Relaxed structures from a DFT study of B on Zr's site in PbZrO3 (Pbam)

They can include metastable forms and reference structures, such as a clean host or a free molecule. Learned potentials proposed many of the starting structures, and made any amorphous part.

A periodic cell (BO96Pb32Zr31, charge -1), relaxed in r2SCAN:
160
Lattice="0 11.8259 -8.2202 0 -11.8259 -8.2202 -11.8314 0 -8.2202" pbc="T T T"
O -8.826 -0.029 -22.415
O -11.76 0.153 -22.266
O -10.59 4.353 -20.743
O -10.552 -1.8 -20.565
Pb -10.695 1.435 -20.491
O -5.906 -0.008 -18.886
O -11.781 0.059 -18.894
O -11.795 -5.864 -18.743
O -8.858 -0.026 -18.679
Zr -7.466 1.491 -18.551
Zr -7.386 -4.429 -18.48
Zr -10.285 -1.502 -18.465
Zr -10.431 4.469 -18.52
O -9.074 -3.109 -18.431
O -8.771 3.065 -18.364
O -6.114 -2.811 -18.278
O -11.67 2.848 -18.284
O -5.739 2.815 -18.252
O -10.034 -7.198 -16.593
Pb -7.703 -7.442 -16.465
O -7.701 -4.777 -16.456
O -4.743 -1.103 -16.453
O -7.109 1.14 -16.476
Pb -10.612 1.524 -16.458
Pb -4.719 1.517 -16.455
Pb -7.674 4.394 -16.495
O -10.083 4.766 -16.502
O -7.726 7.03 -16.473
Pb -10.09 7.505 -16.455
Pb -7.129 -1.511 -16.448
O -10.664 -1.144 -16.442
Pb -10.446 -9.574 -16.108
Pb -10.114 -4.866 -16.017
O -8.531 -8.808 -14.691
O -3.104 -3.046 -14.706
O -6.02 -2.827 -14.702
O -8.674 3.103 -14.715
O -8.932 -2.986 -14.613
O -0.21 -2.791 -14.616
O -11.615 2.787 -14.648
O -5.737 2.802 -14.634
O -9.04 8.767 -14.63
O -2.795 3.122 -14.543
O -11.709 -8.555 -14.358
Zr -4.498 -7.395 -14.373
Zr -7.289 -4.4 -14.391
Zr -10.275 -1.507 -14.375
Zr -4.373 -1.471 -14.387
Zr -7.472 1.468 -14.412
Zr -4.516 4.436 -14.383
Zr -10.414 4.458 -14.427
Zr -7.353 7.377 -14.404
Zr -10.287 10.409 -14.401
O -8.921 0.04 -14.252
O -2.968 0.041 -14.258
Zr -1.577 1.462 -14.342
O -5.976 5.864 -14.285
O -6.029 -6.036 -14.22
O -8.944 -5.694 -14.137
O -8.888 5.906 -14.054
O -3.013 -5.875 -14.015
O -5.933 -0.016 -14.03
O -3.035 5.951 -14.037
B -11.355 -7.382 -13.693
Pb -7.994 -7.428 -12.831
O -7.184 -10.021 -12.359
Pb -10.066 -4.53 -12.357
Pb -4.804 1.461 -12.354
O -7.239 1.817 -12.353
O -10.142 4.011 -12.419
Pb -7.689 4.479 -12.399
O -7.499 7.728 -12.366
Pb -4.722 -10.35 -12.335
O -4.277 -7.759 -12.325
Pb -1.816 -7.457 -12.307
Pb -4.112 -4.472 -12.263
O -7.49 -4.077 -12.349
O -1.655 -4.05 -12.328
O -4.55 -1.85 -12.347
O -10.525 -1.82 -12.32
Pb -1.138 -1.553 -12.258
Pb -7.103 -1.451 -12.294
Pb -10.668 1.49 -12.307
O -1.35 1.836 -12.302
O -4.358 4.112 -12.306
Pb -4.167 7.351 -12.271
Pb -10.014 7.459 -12.302
O -4.539 9.95 -12.326
Pb -7.064 10.327 -12.257
Pb -1.953 4.333 -12.165
O -8.845 5.891 -10.755
O -8.931 -5.904 -10.723
O -2.952 -5.905 -10.653
O -5.886 -0.018 -10.697
O -3.033 5.938 -10.589
O -8.809 -0.059 -10.498
O -5.869 -5.88 -10.376
O -2.923 -0.056 -10.406
Zr -10.409 4.475 -10.396
O -5.952 5.913 -10.433
O -0.043 5.915 -10.368
Zr -4.503 -7.394 -10.278
Zr -7.353 -4.485 -10.323
Zr -1.415 -4.465 -10.253
Zr -4.376 -1.495 -10.283
Zr -10.272 -1.443 -10.263
Zr -1.543 1.437 -10.255
Zr -7.446 1.455 -10.285
Zr -1.44 7.38 -10.259
Zr -4.355 10.391 -10.273
Zr -1.471 -10.336 -10.213
O -11.628 2.852 -10.178
Zr -4.57 4.453 -10.228
O -2.753 -8.709 -10.096
O -6.125 -2.827 -10.054
O -0.273 -2.739 -10.114
O -8.688 3.036 -10.069
O -2.774 3.103 -10.086
O -9.062 -3.095 -10.037
O -3.174 -3.145 -10.024
O -5.734 2.786 -10.029
O -3.151 8.745 -9.977
O -0.211 9.005 -10.01
O -1.2 -10.352 -8.153
Pb -1.744 -7.52 -8.17
O -4.132 -7.1 -8.221
O -1.703 -4.809 -8.206
Pb -4.17 -4.432 -8.193
Pb -7.113 -1.586 -8.237
O -10.606 -1.222 -8.22
O -4.713 -1.155 -8.23
O -7.046 1.068 -8.243
O -1.181 1.135 -8.224
Pb -4.662 1.482 -8.232
Pb -1.744 4.394 -8.206
O -4.155 4.724 -8.202
O -1.788 7.023 -8.205
Pb -4.161 7.465 -8.214
Pb -1.147 10.31 -8.224
Pb -1.192 -1.582 -8.135
O -6.021 -2.904 -6.481
O -3.045 -3.096 -6.428
O -0.099 -2.972 -6.394
O -5.623 2.721 -6.385
O -2.721 3.122 -6.37
Zr -4.353 -1.506 -6.16
Zr -7.363 1.362 -6.174
Zr -1.522 1.449 -6.152
Zr -1.436 7.381 -6.154
Zr -1.454 -4.506 -6.115
O -2.982 0.014 -6.051
O -0.04 5.884 -6.044
O -0.05 -6.147 -5.869
O -5.871 -0.084 -5.779
O -0.053 -0.066 -5.812
O -1.66 -4.112 -4.09
Pb -1.128 -1.442 -4.07
O -1.323 1.812 -4.109
O -0.025 -0.028 -2.403
O -2.933 0.02 -2.162

A periodic cell (BO96Pb32Zr31, charge +1), relaxed in r2SCAN:
160
Lattice="0 11.8259 -8.2202 0 -11.8259 -8.2202 -11.8314 0 -8.2202" pbc="T T T"
O -8.752 -0.067 -22.389
O -11.682 0.257 -22.39
O -10.565 -1.728 -20.562
Pb -10.617 1.375 -20.541
O -10.508 3.896 -20.379
O -5.89 0.138 -18.96
O -11.736 0.14 -18.767
O -11.803 -5.857 -18.674
O -8.781 -0.041 -18.69
Zr -10.414 -7.351 -18.526
Zr -10.276 -1.432 -18.498
Zr -7.459 1.532 -18.479
O -11.652 6.06 -18.536
Zr -10.434 4.425 -18.353
O -11.706 -8.957 -18.265
O -9.096 -3.096 -18.314
O -6.158 -2.724 -18.3
O -5.845 2.921 -18.153
O -8.869 2.949 -17.99
O -11.804 2.965 -18.025
Pb -7.16 -1.49 -16.462
O -4.743 -1.101 -16.457
O -7.755 7.125 -16.478
O -10.598 10.556 -16.454
O -7.668 -4.627 -16.41
Pb -10.077 -4.326 -16.426
O -10.613 -1.221 -16.445
O -7.109 1.113 -16.434
O -1.257 1.242 -16.433
Pb -10.629 1.526 -16.431
Pb -4.734 1.585 -16.449
Pb -7.619 4.353 -16.398
O -10.008 4.944 -16.376
Pb -10.16 7.465 -16.418
Pb -10.585 -9.997 -16.299
O -10.443 -7.09 -16.296
Pb -7.796 -7.403 -16.205
B -11.299 -7.204 -15.197
O -11.749 -8.463 -14.805
O -11.68 2.887 -14.651
O -5.766 2.867 -14.672
O -8.731 -8.867 -14.62
O -9.104 -3.162 -14.551
O -3.202 -3.105 -14.551
O -6.13 -2.693 -14.592
O -8.708 3.093 -14.637
O -0.268 -2.685 -14.535
O -2.757 3.136 -14.52
O -9.121 8.707 -14.499
Zr -4.497 -7.353 -14.398
Zr -7.256 -4.386 -14.365
Zr -10.301 -1.463 -14.385
Zr -4.4 -1.451 -14.393
Zr -1.59 1.44 -14.408
Zr -7.453 1.48 -14.364
Zr -10.399 4.475 -14.353
Zr -4.462 4.465 -14.358
Zr -7.344 7.396 -14.406
Zr -10.273 10.418 -14.402
O -5.678 -5.68 -14.303
O -5.923 5.939 -14.261
O -8.835 -0.033 -14.214
O -2.934 0.012 -14.221
O -11.74 6.026 -14.198
O -8.529 -6.075 -14.091
O -2.846 -5.937 -14.013
O -11.805 0.004 -14.032
O -5.874 0.087 -13.964
O -8.823 5.898 -13.964
O -2.95 5.935 -14.044
Pb -8.502 -7.651 -12.739
Pb -1.261 4.368 -12.733
O -4.304 -7.695 -12.361
Pb -4.134 -4.376 -12.403
Pb -7.61 4.537 -12.355
Pb -10.007 7.473 -12.379
O -7.488 -9.539 -12.298
Pb -1.797 -7.357 -12.336
Pb -10.033 -4.315 -12.349
O -7.548 -4.022 -12.345
O -1.631 -4.008 -12.331
O -10.522 -1.895 -12.341
O -4.58 -1.81 -12.326
Pb -1.173 -1.609 -12.313
Pb -7.099 -1.417 -12.299
Pb -10.693 1.465 -12.331
Pb -4.785 1.506 -12.309
O -7.269 1.896 -12.297
O -1.225 1.92 -12.344
O -10.2 4.096 -12.3
O -4.516 4.147 -12.322
Pb -4.093 7.282 -12.291
O -7.524 7.695 -12.316
O -4.607 9.998 -12.331
Pb -7.075 10.305 -12.283
O -8.664 -6.247 -10.918
O -11.807 -0.005 -10.662
O -2.874 -5.989 -10.607
O -5.896 0.055 -10.631
O -2.927 5.926 -10.603
O -8.814 -0.065 -10.458
O -8.829 5.857 -10.489
O -5.771 -5.744 -10.373
O -2.92 -0.025 -10.411
O -5.83 6.019 -10.4
Zr -1.508 -10.358 -10.27
Zr -4.565 -7.368 -10.346
Zr -7.348 -4.486 -10.337
Zr -1.425 -4.436 -10.294
Zr -10.289 -1.46 -10.278
Zr -4.389 -1.444 -10.28
Zr -1.537 1.484 -10.279
Zr -4.458 4.46 -10.306
Zr -1.4 7.343 -10.304
Zr -7.333 7.378 -10.254
Zr -4.378 10.337 -10.282
O -9.205 -3.271 -10.205
Zr -7.483 1.522 -10.243
O -2.886 -8.819 -10.11
O -3.204 -3.116 -10.066
O -6.174 -2.806 -10.08
O -0.253 -2.728 -10.117
O -3.131 8.757 -10.134
O -0.26 9.077 -10.096
O -5.807 2.883 -9.957
O -2.882 3.013 -9.923
O -8.837 3.012 -9.826
Pb -1.89 -7.407 -8.455
O -4.191 -7.061 -8.252
O -1.805 -4.722 -8.267
Pb -4.224 -4.419 -8.306
Pb -7.133 -1.543 -8.267
Pb -4.656 1.617 -8.283
Pb -1.2 10.262 -8.253
Pb -1.226 -1.517 -8.237
O -4.77 -1.161 -8.206
O -7.134 1.071 -8.196
O -1.242 1.091 -8.209
Pb -1.753 4.343 -8.219
O -4.125 4.87 -8.216
O -1.743 7.19 -8.219
Pb -4.18 7.362 -8.237
O -5.838 2.975 -6.55
O -2.828 3.054 -6.457
O -3.084 -3.054 -6.397
O -0.151 -2.87 -6.448
O -6.139 -2.765 -6.374
O -0.007 -6.077 -6.35
Zr -1.458 -4.425 -6.231
Zr -4.377 -1.489 -6.151
Zr -7.357 1.413 -6.192
Zr -1.539 1.454 -6.17
Zr -1.419 7.391 -6.18
O -2.98 0.013 -5.926
O -5.837 0.121 -5.648
O -1.477 -4.169 -4.155
O -1.31 1.831 -4.121
Pb -1.182 -1.545 -4.039
Pb -4.475 1.33 -4.047
O -2.962 0.003 -2.318

A periodic cell (BO96Pb32Zr31, atomic moments summing to 0.8 μB), relaxed in r2SCAN:
160
Lattice="0 11.8259 -8.2202 0 -11.8259 -8.2202 -11.8314 0 -8.2202" pbc="T T T"
O -11.673 0.243 -22.36
O -10.556 -1.771 -20.56
Pb -10.604 1.425 -20.548
O -10.435 3.949 -20.392
O -5.846 0.092 -18.884
O -11.731 0.126 -18.8
O -11.822 -5.885 -18.673
O -8.782 -0.079 -18.636
Zr -10.421 -7.358 -18.522
Zr -10.29 -1.448 -18.491
Zr -7.459 1.485 -18.496
O -11.738 5.991 -18.531
Zr -10.409 4.446 -18.388
O -11.687 -8.988 -18.277
O -9.114 -3.117 -18.301
O -6.159 -2.744 -18.316
O -5.83 2.89 -18.175
O -8.818 2.962 -18.053
O -11.779 2.938 -18.037
Pb -7.155 -1.518 -16.463
Pb -4.741 1.572 -16.46
O -10.627 10.564 -16.45
O -7.641 -4.596 -16.417
Pb -10.067 -4.341 -16.37
O -10.634 -1.212 -16.441
O -4.727 -1.144 -16.445
O -7.096 1.086 -16.421
O -1.246 1.228 -16.428
Pb -10.628 1.543 -16.439
Pb -7.633 4.337 -16.406
O -10.019 4.885 -16.359
O -7.728 7.154 -16.445
Pb -10.133 7.443 -16.434
Pb -10.565 -10.02 -16.309
O -10.466 -7.142 -16.292
Pb -7.821 -7.426 -16.206
B -11.308 -7.248 -15.182
O -11.744 -8.51 -14.777
O -5.766 2.859 -14.686
O -8.702 -8.915 -14.642
O -9.086 -3.123 -14.57
O -6.128 -2.694 -14.561
O -11.661 2.858 -14.634
O -8.689 3.091 -14.618
O -3.214 -3.132 -14.542
O -0.279 -2.705 -14.535
O -2.765 3.115 -14.52
O -9.143 8.681 -14.508
Zr -4.507 -7.366 -14.404
Zr -7.266 -4.396 -14.366
Zr -10.299 -1.456 -14.372
Zr -4.395 -1.455 -14.39
Zr -1.575 1.439 -14.408
Zr -7.44 1.466 -14.361
Zr -4.462 4.445 -14.352
Zr -7.342 7.38 -14.392
Zr -10.293 10.393 -14.402
O -5.749 -5.751 -14.285
Zr -10.406 4.469 -14.346
O -8.691 -5.953 -14.151
O -8.835 -0.029 -14.219
O -2.908 -0.008 -14.205
O -5.923 5.927 -14.235
O -11.763 6.002 -14.196
O -8.749 11.703 -14.223
O -2.877 -5.942 -14.008
O -11.815 -0.009 -14.022
O -5.851 0.084 -13.959
O -8.827 5.887 -13.957
O -2.954 5.911 -14.038
Pb -8.34 -7.59 -12.748
Pb -1.229 4.372 -12.702
O -4.317 -7.723 -12.359
Pb -4.131 -4.36 -12.404
Pb -7.616 4.508 -12.36
Pb -10.018 7.475 -12.366
Pb -4.637 -10.443 -12.273
O -7.321 -9.877 -12.323
Pb -1.826 -7.377 -12.341
Pb -10.013 -4.364 -12.34
O -7.569 -4.039 -12.336
O -1.653 -4.025 -12.328
O -10.51 -1.883 -12.335
O -4.554 -1.819 -12.319
Pb -1.169 -1.601 -12.309
Pb -7.083 -1.46 -12.268
Pb -10.701 1.476 -12.327
Pb -4.767 1.482 -12.303
O -7.256 1.894 -12.291
O -1.197 1.923 -12.343
O -10.197 4.077 -12.289
O -4.536 4.128 -12.319
Pb -4.103 7.26 -12.291
O -7.556 7.715 -12.307
O -4.588 9.984 -12.328
Pb -7.053 10.256 -12.288
O -8.796 -6.037 -10.709
O -11.817 -0.013 -10.671
O -2.888 -6.005 -10.603
O -5.867 0.059 -10.636
O -2.952 5.922 -10.6
O -8.833 5.838 -10.467
O -5.814 -5.778 -10.364
O -8.808 -0.06 -10.438
O -2.894 -0.048 -10.422
O -5.835 6.004 -10.408
Zr -1.52 -10.362 -10.269
Zr -4.576 -7.366 -10.346
Zr -7.368 -4.487 -10.31
Zr -1.43 -4.449 -10.292
Zr -10.286 -1.454 -10.276
Zr -4.381 -1.453 -10.269
Zr -1.521 1.479 -10.28
Zr -4.459 4.445 -10.302
Zr -1.418 7.341 -10.308
Zr -4.367 10.338 -10.278
O -9.171 -3.2 -10.156
Zr -7.468 1.512 -10.234
Zr -7.339 7.36 -10.245
O -2.886 -8.827 -10.112
O -3.209 -3.141 -10.067
O -6.179 -2.772 -10.106
O -0.268 -2.743 -10.116
O -3.142 8.726 -10.108
O -0.259 9.061 -10.095
O -5.806 2.883 -9.934
O -2.866 3.01 -9.939
O -8.83 2.997 -9.797
Pb -1.901 -7.409 -8.45
O -4.196 -7.076 -8.253
O -1.814 -4.759 -8.267
Pb -4.219 -4.413 -8.289
Pb -4.685 1.583 -8.251
Pb -4.177 7.368 -8.262
Pb -1.206 10.268 -8.261
Pb -7.134 -1.553 -8.248
Pb -1.219 -1.508 -8.214
O -4.752 -1.216 -8.206
O -7.09 1.019 -8.215
O -1.217 1.091 -8.211
Pb -1.747 4.337 -8.236
O -4.133 4.85 -8.215
O -1.756 7.162 -8.213
O -0.136 -2.903 -6.459
O -5.808 2.92 -6.543
O -3.08 -3.094 -6.412
O -2.819 3.048 -6.444
O -0.03 -6.123 -6.346
O -6.139 -2.78 -6.332
Zr -1.461 -4.439 -6.225
Zr -7.37 1.369 -6.175
Zr -1.545 1.448 -6.167
Zr -1.429 7.379 -6.181
Zr -4.36 -1.496 -6.148
O -2.935 -0.032 -5.972
O -5.792 0.072 -5.722
O -1.496 -4.189 -4.157
O -1.311 1.824 -4.12
Pb -1.177 -1.512 -4.029
O -2.907 -0.053 -2.279

A periodic cell (BO96Pb32Zr31, charge -3), relaxed in r2SCAN:
160
Lattice="0 11.8259 -8.2202 0 -11.8259 -8.2202 -11.8314 0 -8.2202" pbc="T T T"
Zr -10.268 -1.427 -22.565
O -11.809 2.771 -22.611
Pb -10.292 2.1 -20.832
O -10.579 -1.797 -20.543
O -5.847 -0.01 -18.862
Zr -10.453 -7.362 -18.581
O -8.82 -0.046 -18.583
Zr -10.374 4.497 -18.572
Zr -10.286 -1.451 -18.502
Zr -7.418 1.439 -18.464
O -11.64 2.837 -18.518
Zr -7.393 -4.475 -18.447
O -9.084 -3.107 -18.378
O -6.148 -2.84 -18.295
O -5.768 2.855 -18.163
O -8.717 2.957 -18.024
O -10.147 -7.292 -16.581
Pb -7.171 -1.525 -16.458
O -1.244 1.178 -16.454
Pb -10.541 1.602 -16.486
O -10.136 4.68 -16.481
O -7.802 -4.837 -16.417
O -4.76 -1.265 -16.446
O -10.62 -1.099 -16.445
O -7.061 1.013 -16.426
Pb -4.641 1.553 -16.39
Pb -7.69 4.333 -16.435
O -7.665 7.231 -16.444
Pb -10.105 7.526 -16.374
O -10.578 10.564 -16.421
Pb -10.245 -4.522 -16.32
Pb -7.906 -7.425 -16.249
Pb -1.178 -1.327 -16.193
Pb -10.543 -9.698 -16.143
O -9.133 -3.124 -14.655
O -5.787 2.872 -14.735
O -2.962 2.922 -14.747
O -8.716 3.013 -14.716
O -3.206 -3.167 -14.564
O -6.19 -2.872 -14.61
O -11.619 2.778 -14.558
O -8.721 -8.996 -14.541
O -11.583 -5.645 -14.469
O -9.098 8.702 -14.538
Zr -4.576 -7.369 -14.361
O -5.944 -5.846 -14.381
Zr -10.319 -1.455 -14.4
Zr -4.425 -1.5 -14.37
O -2.977 -0.124 -14.38
Zr -7.433 1.443 -14.383
Zr -1.571 1.472 -14.36
Zr -4.479 4.423 -14.35
Zr -10.414 4.46 -14.432
Zr -7.322 7.345 -14.375
Zr -7.437 -4.415 -14.34
O -0.187 -0.227 -14.25
O -8.875 -0.003 -14.27
O -5.787 6.003 -14.323
O -8.705 11.665 -14.271
O -2.686 5.651 -14.158
O -9.231 -5.981 -14.056
O -8.844 5.875 -14.121
O -2.979 -5.965 -13.995
O -5.906 -0.016 -13.999
B -10.571 -6.22 -13.715
Pb -7.982 -7.588 -12.47
O -10.926 -6.832 -12.537
Pb -10.695 1.544 -12.374
O -10.122 4.043 -12.405
Pb -4.699 -10.382 -12.297
O -7.217 -10.046 -12.304
O -4.313 -7.751 -12.325
Pb -1.835 -7.365 -12.347
Pb -4.101 -4.411 -12.324
O -7.624 -4.119 -12.322
O -1.653 -4.071 -12.334
O -10.436 -1.766 -12.326
O -4.568 -1.842 -12.317
Pb -1.168 -1.34 -12.322
Pb -4.704 1.454 -12.261
O -1.662 1.573 -12.331
O -7.212 1.832 -12.343
O -4.404 4.085 -12.337
Pb -7.725 4.396 -12.26
Pb -1.585 4.577 -12.291
Pb -10.028 7.467 -12.305
O -7.521 7.688 -12.328
O -4.581 9.905 -12.313
Pb -7.05 10.257 -12.311
Pb -7.105 -1.435 -12.227
Pb -4.123 7.463 -12.188
Pb -10.157 -4.098 -11.964
O -2.934 -5.947 -10.684
O -5.898 -0.008 -10.688
O -8.885 5.899 -10.701
O -2.921 5.827 -10.617
O -8.829 -5.964 -10.533
O 0 -5.884 -10.521
O -0.148 -0.153 -10.468
O -8.791 -0.026 -10.46
O -5.912 5.919 -10.38
Zr -4.479 -7.401 -10.269
O -5.781 -5.799 -10.292
Zr -7.315 -4.5 -10.284
Zr -1.429 -4.437 -10.287
Zr -4.379 -1.483 -10.259
O -3.019 0.021 -10.293
Zr -7.423 1.493 -10.256
Zr -1.489 1.49 -10.319
Zr -4.48 4.452 -10.284
Zr -1.522 -10.311 -10.236
Zr -10.312 -1.336 -10.21
O -11.672 2.823 -10.204
O -8.618 3.124 -10.157
O -0.054 5.892 -10.218
Zr -1.421 7.395 -10.21
O -3.212 8.628 -10.163
O -0.107 8.933 -10.18
Zr -4.363 10.358 -10.249
O -9.109 -3.09 -10.096
O -3.169 -3.131 -10.081
O -6.158 -2.783 -10.111
O -2.845 -8.781 -10.028
O -0.148 -2.889 -9.981
O -5.663 2.757 -10.047
O -2.818 3.036 -9.938
Pb -1.167 -1.396 -8.371
Pb -4.238 -4.502 -8.274
Pb -4.577 1.545 -8.279
O -4.094 -6.987 -8.226
O -1.795 -4.803 -8.234
Pb -7.163 -1.598 -8.211
O -4.758 -1.223 -8.198
O -7.053 1.065 -8.236
O -1.163 1.22 -8.218
Pb -1.783 4.397 -8.211
O -4.154 4.79 -8.199
O -1.86 7.058 -8.194
Pb -4.253 7.382 -8.15
Pb -1.731 -7.361 -8.001
O -0.2 -2.795 -6.448
O -5.702 2.769 -6.43
O -2.821 3.06 -6.417
O -0.117 8.877 -6.433
O -3.191 -3.206 -6.313
O -6.155 -2.778 -6.333
Zr -1.457 -4.356 -6.181
Zr -4.364 -1.506 -6.165
Zr -7.319 1.358 -6.183
Zr -1.543 1.473 -6.176
Zr -1.43 7.382 -6.154
O -2.926 -0.058 -6.019
O -0.045 5.863 -6.019
O -0.02 -0.023 -5.771
O -5.8 -0.032 -5.697
O -1.59 -4.301 -4.122
Pb -1.171 -1.357 -4.057
O -1.372 1.781 -4.124
O -0.025 -0.028 -2.448
O -2.911 -0.062 -2.249

A periodic cell (BO96Pb32Zr31, charge -2, atomic moments summing to 0.5 μB), relaxed in r2SCAN:
160
Lattice="0 11.8259 -8.2202 0 -11.8259 -8.2202 -11.8314 0 -8.2202" pbc="T T T"
O -8.797 -0.06 -22.412
O -11.744 0.187 -22.282
O -10.894 4.503 -20.737
O -10.564 -1.786 -20.565
Pb -10.695 1.475 -20.503
O -5.884 0.019 -18.868
O -11.776 0.082 -18.896
O -11.787 -5.85 -18.711
O -8.867 -0.005 -18.666
Zr -10.384 4.446 -18.582
Zr -7.397 -4.43 -18.47
Zr -10.293 -1.491 -18.47
Zr -7.455 1.469 -18.503
O -9.059 -3.076 -18.437
O -6.115 -2.798 -18.289
O -11.643 2.845 -18.293
O -5.746 2.84 -18.232
O -8.745 3.02 -18.138
O -10.035 -7.189 -16.586
O -7.695 -4.736 -16.453
Pb -10.593 1.553 -16.471
Pb -7.657 4.366 -16.46
O -10.059 4.791 -16.501
O -7.705 7.095 -16.466
Pb -10.082 7.446 -16.502
Pb -7.735 -7.455 -16.353
Pb -7.15 -1.533 -16.444
O -10.664 -1.134 -16.442
O -4.722 -1.118 -16.445
O -7.079 1.106 -16.447
Pb -4.699 1.537 -16.437
Pb -10.476 -9.589 -16.119
Pb -10.132 -4.874 -15.997
O -8.588 -8.86 -14.656
O -6.082 -2.745 -14.672
O -11.637 2.83 -14.658
O -5.754 2.838 -14.654
O -8.684 3.086 -14.709
O -3.166 -3.103 -14.616
O -8.938 -2.973 -14.599
O -0.242 -2.742 -14.613
O -2.83 3.106 -14.577
O -9.081 8.745 -14.584
O -11.768 -8.526 -14.407
Zr -4.501 -7.383 -14.36
O -5.75 -5.763 -14.372
Zr -7.28 -4.408 -14.376
Zr -10.274 -1.502 -14.378
Zr -4.376 -1.464 -14.388
Zr -7.455 1.468 -14.395
Zr -10.402 4.467 -14.441
Zr -4.512 4.456 -14.373
Zr -7.348 7.394 -14.408
Zr -10.291 10.411 -14.405
O -2.95 0.032 -14.253
Zr -1.581 1.481 -14.348
O -11.807 5.944 -14.265
O -5.945 5.912 -14.266
O -8.894 0.033 -14.235
O -8.906 -5.713 -14.142
O -2.905 -5.933 -13.993
O -5.891 0.032 -14.001
O -8.851 5.895 -14.05
O -3.022 5.942 -14.028
B -11.477 -7.32 -13.763
Pb -8.003 -7.584 -12.683
Pb -10.074 -4.592 -12.39
O -10.134 4.025 -12.416
Pb -7.681 4.487 -12.393
O -7.49 7.745 -12.362
Pb -4.714 -10.366 -12.29
O -7.194 -10.004 -12.33
O -4.273 -7.732 -12.324
Pb -1.799 -7.401 -12.314
Pb -4.109 -4.434 -12.31
O -7.457 -4.057 -12.343
O -1.623 -4.037 -12.326
O -10.533 -1.807 -12.323
O -4.568 -1.84 -12.339
Pb -7.091 -1.466 -12.315
Pb -1.138 -1.529 -12.277
Pb -10.676 1.485 -12.314
Pb -4.787 1.464 -12.34
O -7.224 1.839 -12.34
O -1.346 1.854 -12.309
O -4.385 4.124 -12.298
Pb -10.007 7.473 -12.346
O -4.556 9.966 -12.321
Pb -7.053 10.294 -12.253
Pb -4.158 7.376 -12.245
Pb -1.949 4.356 -12.138
O -8.835 5.899 -10.755
O -8.929 -5.858 -10.685
O -2.919 -5.919 -10.658
O -5.87 0.011 -10.687
O -3.01 5.934 -10.583
O -8.814 -0.037 -10.49
O -2.914 -0.047 -10.415
Zr -10.399 4.485 -10.393
O -5.928 5.941 -10.427
Zr -4.497 -7.379 -10.277
O -5.831 -5.836 -10.34
Zr -7.34 -4.469 -10.321
Zr -1.414 -4.447 -10.26
Zr -4.377 -1.478 -10.277
Zr -10.266 -1.442 -10.272
Zr -1.535 1.448 -10.258
Zr -7.444 1.469 -10.273
O -0.012 5.923 -10.282
Zr -4.344 10.38 -10.261
Zr -1.48 -10.317 -10.221
O -11.64 2.873 -10.16
Zr -4.569 4.462 -10.224
Zr -1.417 7.379 -10.25
O -2.788 -8.724 -10.071
O -3.185 -3.138 -10.054
O -6.125 -2.798 -10.052
O -0.28 -2.714 -10.107
O -2.768 3.111 -10.079
O -9.04 -3.064 -10.048
O -5.733 2.807 -9.99
O -8.688 3.043 -10.047
O -3.14 8.742 -10.043
O -0.198 9.014 -10.002
O -1.208 -10.391 -8.159
Pb -1.749 -7.483 -8.169
O -4.135 -7.045 -8.219
O -1.752 -4.776 -8.223
Pb -4.196 -4.432 -8.238
Pb -7.131 -1.582 -8.242
O -10.611 -1.198 -8.223
O -4.717 -1.158 -8.224
O -7.053 1.059 -8.231
O -1.188 1.148 -8.229
Pb -4.663 1.511 -8.211
Pb -1.735 4.408 -8.205
O -4.123 4.762 -8.204
O -1.798 7.058 -8.193
Pb -4.195 7.412 -8.189
Pb -1.135 10.351 -8.243
Pb -1.19 -1.543 -8.144
O -3.076 -3.088 -6.403
O -0.126 -2.929 -6.397
O -6.063 -2.84 -6.438
O -5.665 2.778 -6.431
O -2.754 3.109 -6.401
Zr -4.356 -1.487 -6.158
Zr -7.361 1.355 -6.164
Zr -1.524 1.47 -6.156
Zr -1.419 7.394 -6.158
O -0.091 -6.098 -6.069
Zr -1.492 -4.469 -6.133
O -2.957 0.009 -6.044
O -5.83 -0.025 -5.756
O -0.033 -0.029 -5.804
O -1.604 -4.146 -4.089
Pb -1.124 -1.444 -4.069
O -1.328 1.819 -4.111
O -0.028 -0.015 -2.406
O -2.94 0.033 -2.173
